{"compound": "STi₂", "space_group": "P-3m1, #164", "lab value": "STi2 (Pnnm): volume 14.72 Å³/atom (diffraction)", "method": "DFT (PBEsol)", "volume per atom [Å3/atom]": 15.7}
{"compound": "Al₂Na₂SSe₃", "space_group": "P1, #1", "method": "DFT (r2SCAN)", "volume per atom [Å3/atom]": 24.6}
{"compound": "Hf4AlC2Te", "space_group": "P-6m2", "method": "MACE-MPA-0 (machine-learned potential)", "volume per atom [Å3/atom]": 17.1}
{"compound": "Al₂Co", "space_group": "P4/mmm, #123", "method": "hybrid DFT (HSE06)", "volume per atom [Å3/atom]": 14.4}
{"compound": "Cd₃SSe₃Sn", "space_group": "R3m, #160", "method": "DFT (PBEsol)", "volume per atom [Å3/atom]": 22.5}
{"compound": "C₃CrTiW", "space_group": "P3m1, #156", "method": "DFT (r2SCAN)", "volume per atom [Å3/atom]": 9.8}
{"compound": "HfMg₃Ni₆Zr₂", "space_group": "Immm, #71", "method": "mBEEF", "volume per atom [Å3/atom]": 14.7}
{"compound": "Heusler Co₂FeGe", "space_group": "Fm-3m, #225", "system": "+1.6% uniaxial deformation along [111]", "method": "DFT (r2SCAN)", "volume per atom [Å3/atom]": 11.7}